Computed values

Ta, film, in (111) orientation,, ~10 Å thick, outermost Ta replaced by Au / DFT-LDA / near-Fermi-level density of states (DOS, window half-width ≈ 0.2 eV): 1.167 states/eV per atom
cuprite-type Ag2O, (111) surface, 5.4 Å thick film / PET-MAD-S 1.6+D3(BJ) (machine-learned potential) / specific surface energy: 0.85 J/m²
ThCr2Si2-type BaPd2As2 (I4/mmm) / DFT (PBEsol) / volume: 20.7 Å³/atom
Fe3W2MoGe2 (Pmmm, #47) / DFT (PBE) / volume: 14.0 Å³/atom
ordered ZnS0.8Se0.2 (R3m, #160) / DFT (PBE) / harmonic mean of the directional hole effective masses: 0.387 m_0
BiNaS2 (R-3m, #166) / hybrid DFT (HSE06) / calculated energy gap: 2.12 eV; vs experiment: BiNaS2 (alloy, Fm-3m): band gap 1.4 eV (nanostructure, optical absorption)
beta-GaAlO3 / MACE-MPA-0 (machine-learned potential) / E_f: -2.60 eV per atom
zinc-blende Sn0.5Ge0.5, (110) surface, 6.5 Å thick hydrogen-passivated film / DFT (PBE) / electron affinity: 3.73 eV
ordered Mg0.5Zn0.5Te (P3m1, #156), (11-20) surface, 8.9 Å thick film / HSE06@PBE / calculated minimum vertical band gap: 2.974 eV
Ni2RuSi3 (P-4m2, #115) / DFT-LDA (remark: doubtful) / c-axis lattice parameter: 5.740 Å
ordered Sn0.5Si0.5C (P3m1, #156) / DFT (PBEsol) / calculated width of the largest electronic gap close to EF: 0.933 eV / calculated occupied-unoccupied gap: 0.933 eV
TiO2, film, in (110) orientation,, ~8 Å thick, outermost O replaced by Se / DFT (PBEsol) / near-Fermi-level density of states (DOS, window half-width ≈ 0.2 eV): 0.655 states/eV per atom / spin polarisation in the vicinity of the Fermi level: 39.01 % / largest atomic spin magnetic moment: 0.221 μB
Al3InAs4 (P-43m) / DFT-LDA / mixing energy relative to InAs and AlAs in the F-43m structure: 7.220 meV per atom
ZrTiSe4 (P2/m), La substituting for Zr, under +2.4% of biaxial strain in the (100) plane, 1 in 4 / optB88-vdW / near-Fermi-level density of states (DOS, window half-width ≈ 0.4 eV): 0.229 states/eV per atom
Re3VHf2 (P6_3/mmc, #194) / DFT (PBE) / volume: 17.1 Å³/atom
RhLaSi3 (I4mm, #107), Pd on the Rh site (Pd_Rh), with 11.1% palladium / DFT (PBEsol) / near-Fermi-level density of states (DOS, window half-width ≈ 0.4 eV): 0.339 states/eV per atom
Au3Co (Pm-3m, #221) / PET-OMat-S (machine-learned potential) (remark: not the ground state) / θD from elastic constants: 148.8 K
SnRbCsF6 (P3m1, #156), (11-20) surface, 6.2 Å thick film / revPBE / ionization energy: 7.47 eV
BN (F-43m), (110) surface, 12.8 Å film / PBE0@PBE / calculated minimum vertical band gap: 5.279 eV; vs experiment: BN (hexagonal (h-BN), P63/mmc): smallest direct gap 6.45 eV (film, doped, 300 K, photocurrent excitation spectroscopy)
AlInO3 (R3c, #161) / DFT (PBEsol) / incompressibility: 184 GPa
Al4CuRu (P4/mmm, #123), (101) surface, 6.7 Å thick film / PET-OMAD-S (machine-learned potential) / specific surface energy: 1.22 J/m²
ordered SrNiSi0.5Ge0.5 (Pmm2, #25), As on the Ge site (As_Ge), substitution level 1/4 / DFT (PBEsol) / substitution energy: -0.99 eV
NiPtGeSi (P2_1/m, #11) / DFT (PBE) / lattice parameter along the a axis: 5.375 Å / b: 3.575 Å / c-axis lattice parameter: 6.093 Å / ρ_calc: 10.05 g cm⁻³ / average distance from each atom to its closest neighbor: 2.387 Å / conventional unit-cell parameter β: 90.03 deg
ZrHfAl4C5 (R3m, #160), B on the C site (B_C) (site 4 of 5), substitution level 1/15 / DFT (r2SCAN) / lattice parameter along the a axis: 3.336 Å / c-axis lattice parameter: 41.25 Å / mean distance between the dopant and its 5 nearest neighbours: 2.074 Å / relative change in volume per atom: 1.379 %
ZrSe3 (P2_1/m, #11), two-dimensional structure, 1-layer / r2SCAN+D3(BJ) / electron affinity: 4.76 eV
ordered Zr0.5Ti0.5O2, film, in (100) orientation,, thickness: approx. 8 Å / hybrid DFT (HSE06) / electron affinity: 3.32 eV
monoclinic As2Te3, two-dimensional structure, N = 2 layers / HSE06@PBE / ionization energy: 4.91 eV
TaAlCSi (R3m, #160), (11-20) surface, 6.1 Å thick film / AM05 / workfunction: 3.80 eV
ZnSiCS (R3m, #160), (11-20) surface, 4.9 Å thick film / PBEsol+D3(BJ) (remark: doubtful: it includes the strain energy of another functional's geometry) / specific surface energy: 1.74 J/m²
Al3In3P2Sb4 (P3m1, #156), As on the P site (As_P) (next to 4 In), substitution level 1/6 / PBE+D3(BJ) (remark: doubtful: it includes the strain energy of another functional's geometry) / substitution energy: -0.04 eV
SnPb2Se3 (Immm, #71), (100) surface, 4.3 Å thick film / hybrid DFT (HSE06) / electron affinity: 3.11 eV
PdCo (R-3m, #166), (11-20) surface, 4.0 Å thick film / MACE-MPA-0 (machine-learned potential) / specific surface energy: 1.76 J/m²